Formula, Space group, Case, Theory, Remark, Computed band gap [eV], measured
K2RbScI6, "R3, rhombohedral", in the K2RbYI6 lattice, r²SCAN, -, 3.0, -
CaInGe, "P3m1, trigonal", in the BaInGe lattice, HSE06, -, 0.0, -
Zn4InGaO7, "P6_3/mmc, hexagonal", -, HSE06, -, 2.8, "Zn4InGaO7 (amorphous): optical gap = 2.85 eV (298 K, nominal target composition, film Zn content differs, Tauc plot)"
Y3TiO, Pm-3m, -, PBEsol, -, 0.0, -
3R graphite (C), -, strained +1.12% in shear between [1-100] and [11-20], BEEF-vdW, doubtful: so small a gap may close between the k-points, 0.0, "unstrained C (diamond, Fd-3m): band gap = 5.5 eV"
tetragonal KHF2, -, -, HSE06, -, 9.4, -
CaLa2TiO6, R3, -, HSE06, -, 5.2, -
ordered AuTlI1.5Br2.5, "P1, triclinic", -, r2SCAN+rVV10, -, 0.5, -